Computed values

[HSE12s] CsAu2P (space group Cmcm), (010) surface, 21.6 Å film: theoretical band gap = 1.58 eV
[HSE] yttrium scandium indium nitride (YSc₂In₂N₅) (space group I4/mmm), (110) surface, 4.6-Å-thick slab: theoretical band gap = 1.03 eV
[r²SCAN] Ca-Au-Ga compound Ca₄AuGa₃ (space group Pmm2), Pt_Au, 1 in every 4 substituted: substitution energy = -0.59 eV
[r²SCAN] Ti-Pd compound TiPd₂ (space group I4/mmm), Li_Pd, 1 in every 18 substituted: density of states within about 0.4 eV of the Fermi level = 0.579 states/eV per atom
[rVV10] NbSe₂Br₂ (space group C2/m): volume = 26.3 Å³ per atom; vs expt.: volume 25.58 Å³/atom (293 K, diffraction)
[SCAN] Cu₃VSTe₃ (space group R3m): formation energy = -0.39 eV per atom
[r²SCAN] AlBiSe, sheet: ionization energy = 4.53 eV
[r²SCAN] Cs2ThCl6 (space group P-3m1), neutral Cs vacancy, 27-atom cell: theoretical widest gap near the Fermi level = 5.165 eV, theoretical gap between filled and empty levels = 0.000 eV
[HSE] Cd₅B₃O₉Cl (space group Cm), neutral V_B (site 2 of 2), supercell size: 36 atoms: theoretical widest gap near the Fermi level = 2.882 eV, theoretical gap between filled and empty levels = 2.882 eV, net spin moment of the cell = 1 μB, largest spin moment on one atom = 0.372 μB
[HISS] NaO₃Cl (space group P2₁3), (001) surface, 9.9-Å-thick slab: ionization energy = 8.37 eV
[SevenNet-0 (machine-learned potential)] La₃B₂N₄ (space group Immm), (100) surface, 3.6-Å-thick slab: surface energy = 0.49 J/m²
[r²SCAN] lead cadmium telluride (Pb₂CdTe₃) (space group P-3m1), neutral V_Te (next to 3 Cd and 3 Pb), supercell size: 24 atoms (remark: doubtful: the cell may not be fully relaxed): mean outward shift of the defect site's first shell of neighbours = 0.029 Å, largest shift of a host atom = 0.303 Å
[r²SCAN] copper tantalum niobium selenide (Cu₆TaNbSe₈) (space group I-4m2), P_Se (next to 3 Cu and 1 Ta), 1 in every 16 substituted: lattice constant a = 7.999 Å, lattice constant c = 11.32 Å, mean distance from the doped site to its 4 nearest neighbours = 2.314 Å, change in volume per atom = -0.396 %
[vdW-DF3-opt2] titanium aluminide (TiAl) (space group Pmma), Mo_Ti (next to 6 Al and 6 Ti), 1 in every 16 substituted: density of states within about 0.4 eV of the Fermi level = 0.951 states/eV per atom
[evGW0@PBEsol] magnesium zinc oxide (MgZn₂O₃) (space group C222₁): theoretical widest gap near the Fermi level = 3.166 eV, theoretical gap between filled and empty levels = 3.166 eV; vs expt.: MgZn2O3 (alloy, P63mc): band gap 3.99 eV (film, optical transmission)
[r²SCAN] Hf-Fe-Al compound HfFe₂Al (space group P4/mmm), neutral Fe_Hf, 32 atoms per supercell, pure elements as reference (remark: doubtful: two programs disagree under PBEsol): formation energy = 0.46 eV
[MS1] SrCaS2O8 (space group P-3m1), N substituting for O (1-fold site), 1 in 24 (remark: doubtful: it includes the strain energy of another functional's geometry): substitution energy = 5.30 eV
[vdW-DF2] NbRhCo4 (space group F-43m), neutral Nb-on-Co antisite, 24-atom cell: density of states within about 0.4 eV of the Fermi level = 1.389 states/eV per atom, spin polarisation near the Fermi level = -42.18 %, net spin moment of the cell = 15.81 μB, largest spin moment on one atom = 1.257 μB
[SOGGA11] Ca-Rh-Al compound CaRhAl₅ (space group P4/mmm), Cd_Al (12-fold site), 1 in every 20 substituted: substitution energy = 0.28 eV
[PBEsol+DMFT] lead titanium oxide (Pb₂Ti₃O₈) (space group P-1), Ga_Pb, 1 in every 4 substituted: largest lasting moment of a d shell in the paramagnet = 0.810 μB, largest instantaneous moment of a d shell = 1.358 μB
[GGA-PBEsol] barium iron bismuth oxide (Ba₄FeBi₃O₁₂) (space group Im-3m), neutral V_O (next to 2 Bi), supercell size: 40 atoms (remark: doubtful): spin polarisation near the Fermi level = -13.79 %, net spin moment of the cell = 7.426 μB
[r²SCAN+D3(BJ)] strontium pyroniobate (Sr₂Nb₂O₇) (space group C2/m), (110) surface, 11.2-Å-thick slab: electron affinity = 1.89 eV
[GGA-PBEsol] Cd₃ZnS₃Te (space group R3m), Cl_Te, 1 in every 4 substituted: substitution energy = -0.22 eV
[r²SCAN] Zr-Pt-Ni-Zn compound Zr₃PtNi₂Zn₃ (space group P-62m): lattice constant a = 6.956 Å, lattice constant c = 3.461 Å, density = 8.959 g/cm³, mean distance to the nearest neighbour = 2.614 Å, shortest distance between two atoms = 2.551 Å
[SevenNet-l3i5 (machine-learned potential)] Ta-Cr-Mn compound Ta₂CrMn₃ (space group R-3m): formation energy = -0.24 eV per atom
[MACE-MPA-0 (machine-learned potential)] Nb2Ni (space group C2/m): volume = 15.7 Å³ per atom
[r²SCAN] PdCo₇Si₂Ge₂ (space group Pm), neutral Si_Ge (site 1 of 2), 24 atoms per supercell, pure elements as reference: formation energy = -0.88 eV
[GGA-PBEsol] Mn-Fe-Ga compound MnFeGa (space group I4mm), (110) surface, 9.2-Å-thick slab (remark: doubtful): work function = 4.61 eV
[LDA] Y-Cu-Ga compound YCu₂Ga₂ (space group P4/nmm), (100) surface, 8.1-Å-thick slab: work function = 4.34 eV
[r²SCAN+rVV10] ZrTeSe₄ (space group C2/m), two-dimensional crystal, thickness 1 layer: electron affinity = 4.68 eV
[r²SCAN] Au-Cu compound Au₃Cu₄ (space group Fmmm): lattice constant a = 4.294 Å, lattice constant b = 4.292 Å, lattice constant c = 21.42 Å, density = 14.22 g/cm³, mean distance to the nearest neighbour = 2.556 Å, mean distance from Cu to its 10 nearest neighbours = 2.640 Å
[GGA-PBEsol] magnesium vanadium nitride (Mg₄VN₄) (space group P-43m), C_N, with 25% carbon: lattice constant a = 4.803 Å, mean distance from the doped site to its 5 nearest neighbours = 2.186 Å, change in volume per atom = 1.642 %